First-principles data

## Ge3 La1 Rh1 (I4mm, #107)
r2SCAN results
density: 7.697 g/cm³
mean distance to the nearest neighbour: 2.590 Å
lattice constant a: 4.437 Å
lattice constant c: 10.08 Å
mean distance from the Ge site to its first shell of neighbours: 2.620 Å
expt.: a = 4.423 Å (single crystal, 300 K, single-crystal X-ray diffraction)

## I1 In1 P1 Sc1 (P-6m2, #187)
rev-vdW-DF2 results
density: 4.267 g/cm³
mean distance to the nearest neighbour: 2.683 Å
lattice constant a: 3.927 Å
lattice constant c: 18.51 Å
mean distance from the P site to its 4 nearest neighbours: 2.464 Å

## As1 Ga1 In1 N1 (R3m, #160)
PBE results
density: 5.778 g/cm³
mean distance to the nearest neighbour: 2.156 Å
lattice constant a: 3.809 Å
lattice constant c: 18.76 Å
mean distance from the N site to its 4 nearest neighbours: 2.207 Å

## diamond (C)
rVV10 results
density: 3.465 g/cm³
mean distance to the nearest neighbour: 1.552 Å
lattice constant a: 3.584 Å
shortest distance from C to another atom: 1.552 Å
expt.: density 3.513 g/cm³ (diamond, theoretical density), a = 3.57 Å (diamond, experimental reference value)

## Hg1 Mg3 S3 Se1 (Pm, #6)
PBEsol results
density: 3.873 g/cm³
mean distance to the nearest neighbour: 2.475 Å
lattice constant a: 6.624 Å
lattice constant b: 4.107 Å
lattice constant c: 7.072 Å
β of the conventional cell: 90.14 °

## S1 Se3 Zn4 (P4/mmm, #123)
PBEsol results
density: 6.226 g/cm³
mean distance to the nearest neighbour: 2.552 Å
lattice constant a: 3.682 Å
lattice constant c: 10.44 Å
mean distance from the Zn site to its 6 nearest neighbours: 2.606 Å

## Pb3 Y1 (Pm-3m, #221)
PBEsol results
density: 10.69 g/cm³
mean distance to the nearest neighbour: 3.392 Å
lattice constant a: 4.797 Å
mean distance from the Y site to its 12 nearest neighbours: 3.392 Å
expt.: a = 4.814 Å (diffraction)

## MgCuO2 (Pm)
PBE results
density: 4.008 g/cm³
mean distance to the nearest neighbour: 1.953 Å
lattice constant a: 5.286 Å
lattice constant b: 3.298 Å
lattice constant c: 11.39 Å
β of the conventional cell: 90.84 °

## B2 C1 Nb3 (Amm2, #38)
r2SCAN results
density: 7.119 g/cm³
mean distance to the nearest neighbour: 1.963 Å
lattice constant a: 6.588 Å
lattice constant b: 7.722 Å
lattice constant c: 5.728 Å
mean distance from the Nb site to its first shell of neighbours: 2.362 Å

## Cu3Sb2P4 (P-43m)
r2SCAN results
density: 4.870 g/cm³
mean distance to the nearest neighbour: 2.491 Å
lattice constant a: 5.752 Å
mean distance from the Cu site to its 4 nearest neighbours: 2.491 Å

## TiSSe (P3m1)
PBE+D3(BJ) results
density: 4.542 g/cm³
mean distance to the nearest neighbour: 2.449 Å
lattice constant a: 3.417 Å
lattice constant c: 5.744 Å
mean distance from the Ti site to its 6 nearest neighbours: 2.476 Å

## hexagonal close-packed Ta
PBEsol results
density: 16.55 g/cm³
mean distance to the nearest neighbour: 2.873 Å
lattice constant a: 2.873 Å
lattice constant c: 5.079 Å
shortest distance from Ta to another atom: 2.873 Å
expt.: Ta (Im-3m): density 16600 kg/m³ (at STP)